Simulation summary

We ran DFT (PBEsol) on ordered W0.5Mo0.5Ge0.5Si1.5 [Amm2] and found that its volume is 13.7 A^3/atom.

We ran r2SCAN meta-GGA on Ga [R-3m] and found that its volume is 21.6 A^3/atom. In experiments on Ga (Cmcm), the volume is 18.68 Å³/atom (257 K, diffraction).

We ran PBEsol+D3(BJ)-ATM on Ru [Fm-3m] and found that its volume is 13.2 A^3/atom. In experiments on Ru (P63/mmc), the volume is 13.57 Å³/atom (diffraction).

When Zr2SO3 [Pmn21] is calculated with r2SCAN meta-GGA, the volume is 12.1 A^3/atom.

We ran r2SCAN+rVV10 on ordered Mg0.25Cd0.25Zn0.5O [Amm2] and found that its volume is 13.3 A^3/atom.

We ran PBE+D3(BJ) on α-SnO [P4/nmm] and found that its volume is 17.5 A^3/atom. Experiment gives it a volume of 17.46 Å³/atom (diffraction).

When rhombohedral AgSbTe2 is calculated with DFT (PBEsol), the volume is 26.9 A^3/atom. When AgSbTe2 (P4/mmm) is measured, the volume is 27.91 Å³/atom (293 K, diffraction).

When L12 Ni3Ti is calculated with DFT (PBE), the volume is 11.7 A^3/atom. Experimentally, Ni3Ti (P63/mmc) has a volume of 11.67 Å³/atom (diffraction).

We ran DFT (PBEsol) on PbCdPd4La2 [P-3m1] and found that its volume is 21.5 A^3/atom.

When SnTi2HfY4O14 [C2/m] is calculated with TPSS, the volume is 12.4 A^3/atom.

When Sc4SbAs3Se8Te4 [R3m] is calculated with r2SCAN+D3(BJ), the volume is 25.4 A^3/atom.

When ordered Hf0.75Zr0.25O2 [P1] is calculated with MACE-MPA-0+D3(BJ) (machine-learned potential), the volume is 11.2 A^3/atom.

We ran AM05 on ordered Ta0.5Nb0.5W6 [Cmmm] and found that its volume is 15.7 A^3/atom.

When InSc2N3 [Immm] is calculated with PET-OMat-S (machine-learned potential), the volume is 12.0 A^3/atom.

We ran DFT (PBEsol) on MnFe3 [P-6m2] and found that its volume is 9.9 A^3/atom.

We ran MACE-MPA-0+D3(BJ) (machine-learned potential) on Mg2YbSb2 [P-3m1] and found that its volume is 27.5 A^3/atom. As measured, Mg2YbSb2 (P-3m1) has a volume of 28.24 Å³/atom (diffraction).